First-principles data

| Formula | Space group | Theory | Atomic volume [Å^3/atom] | experiment |
|---|---|---|---|---|
| ordered K<sub>0.7</sub>Na<sub>0.3</sub>Cl | Cmmm | PBEsol | 28 | - |
| LiCa<sub>2</sub>NiN<sub>2</sub> | Pmmm | r²SCAN | 15 | - |
| B8 AlAs | - | r²SCAN | 18 | AlAs (F-43m): volume 22.67 Å³/atom (diffraction) |
| CoTiO3 | R-3 | r2SCAN+U | 10 | volume 10.27 Å³/atom (diffraction) |
| LiHf<sub>2</sub>N<sub>3</sub> | Immm | PBE | 15 | - |
| TiVRu<sub>2</sub> | Fm-3m | r²SCAN | 14 | - |
| WOSBr<sub>6</sub> | P1 | r2SCAN+rVV10 | 27 | - |
| SrCa<sub>2</sub>MgSn<sub>2</sub> | Pmm2 | r²SCAN | 32 | - |
| RbCu<sub>2</sub>Si | P-6m2 | r²SCAN | 23 | - |
| YAgSe<sub>2</sub> | R-3m | r²SCAN | 24 | - |
| Ca<sub>4</sub>SnTe<sub>5</sub> | I4/m | r²SCAN | 33 | - |
| BeNF7 | Cmc21 | optB86b-vdW | 12 | - |
| NaBaCoH<sub>6</sub> | F-43m | PBEsol | 12 | - |
| NaAcS<sub>2</sub> | R-3m | r²SCAN | 27 | - |
| RbH2I2Br | Cm | r2SCAN+rVV10 | 32 | - |
| TiSb<sub>2</sub>O<sub>6</sub> | R3 | r2SCAN+rVV10 | 13 | - |
| PaPt3 | P63/mmc | r²SCAN | 18 | - |
| Li4Sr3Ge2N6 | C2/m | r²SCAN | 13 | volume 12.94 Å³/atom (diffraction) |
| ordered ScSe<sub>0.75</sub>S<sub>0.25</sub> | R-3m | r²SCAN | 20 | - |
| InSn2Se2Br | P3m1 | r2SCAN+rVV10 | 29 | - |
| LuHfSbTe | R3m | PBEsol | 25 | - |
| Y2Zn3Sn | P3m1 | r²SCAN | 21 | - |
| RaTa2N4 | Amm2 | r²SCAN | 18 | - |
| Tl<sub>2</sub>(IO<sub>3</sub>)<sub>3</sub> | P-1 | r2SCAN+rVV10 | 17 | - |
| Ti<sub>3</sub>HgO | Pm-3m | r²SCAN | 15 | - |
| Mg<sub>3</sub>SbN | P6<sub>3</sub>/mmc | r2SCAN+rVV10 | 18 | - |
| ThTe<sub>2</sub>Br<sub>2</sub> | C2/m | r2SCAN+D4 | 36 | - |
| LuMn2Al | I4/mmm | r²SCAN | 17 | - |
| rhombohedral lithium copper tantalum oxide (LiCuTa2O6) | No. 146 | HSE06 | 11 | - |
| BaAuSeF | Cmme | r2SCAN+rVV10 | 23 | - |
| Lu<sub>2</sub>Ni<sub>2</sub>Sn | Immm | r²SCAN | 19 | - |
| KAl<sub>2</sub>As<sub>2</sub> | R-3m | r2SCAN+rVV10 | 25 | - |